When NaBiO2 (#194) is calculated with r²SCAN (remark: doubtful: it includes the strain energy of another functional's geometry), the ΔEf is -1.19 eV atom⁻¹. When ZrCo2 (Fd-3m) is calculated with rSCAN, the volume per atom is 13.3 Å³ per atom. As measured, it has a volume of 13.89 Å³/atom (diffraction). When Zr4CN3 (#65) (+2% strain along the [001] axis, no transverse cell relaxation) is calculated with PET-OMAD-S (machine-learned potential), the energy difference ΔE with respect to the unstrained lattice is 5.876 meV per atom and the stress along the uniaxial loading direction (positive for tension) is 7.835 GPa. When wurtzite GaN (#186) (under an applied pressure of 8 GPa) is calculated with HSE06@PBE, the calculated lowest direct bandgap is 3.530 eV. Experimentally, GaN (wurtzite, P63mc) at ambient pressure has a band gap of 3.4 eV (at Γ). We ran r²SCAN on Pb2RuSnO6 (#123) and found that its density of states within about 0.2 eV of the Fermi energy is 0.220 states/eV per atom, its spin polarization around the Fermi energy is -87.83 % and its largest on-site spin moment is 1.464 μ_B. We ran GGA-PBE on Ru2Ga (#65) (remark: doubtful: it includes the strain energy of another functional's geometry) and found that its ΔEf is 0.16 eV atom⁻¹. When ThHg2 (P63/mmc) is calculated with MACE-MPA-0 (machine-learned potential) (remark: doubtful: it relaxed to a cell whose proportions differ from the given one's by over 8%), the Voigt–Reuss–Hill shear modulus is 30.56 GPa, the aggregate Young's modulus Y (VRH) is 80.83 GPa, the elastic stiffness coefficient c11 is 141.3 GPa, the elastic stiffness coefficient c12 is 69.83 GPa, the elastic stiffness coefficient c13 is 61.08 GPa and the elastic stiffness coefficient c33 is 72.03 GPa. When cubic inverse perovskite Ca3GeO is calculated with SevenNet-0+D3(BJ) (machine-learned potential), the ΔEf is -1.70 eV atom⁻¹. We ran PBE+U on BiMnPtO5 (#2) and found that its net magnetic moment μ is 0.38 μ_B/atom. We ran GGA-PBEsol on MnFeTe2 (P-3m1) (-1% biaxial strain in the (0001) plane) and found that its density of states within about 0.2 eV of the Fermi energy is 0.618 states/eV per atom, its spin polarization around the Fermi energy is -2.33 %, its largest on-site spin moment is 3.383 μ_B, its energy difference ΔE with respect to the unstrained lattice is 1.976 meV per atom and its average in-plane normal stress (+ tensile, − compressive) is -1.551 GPa. We ran LDA on CdMnSe2 (#8) ((010) in-plane biaxial strain of -0.8%) and found that its net magnetic moment μ is 0.00 μ_B/atom. We ran GGA-PBEsol on MgZnSe2 (P3m1) (-0.8% biaxial strain in the (0001) plane) and found that its volume per atom is 24.0 Å³ per atom.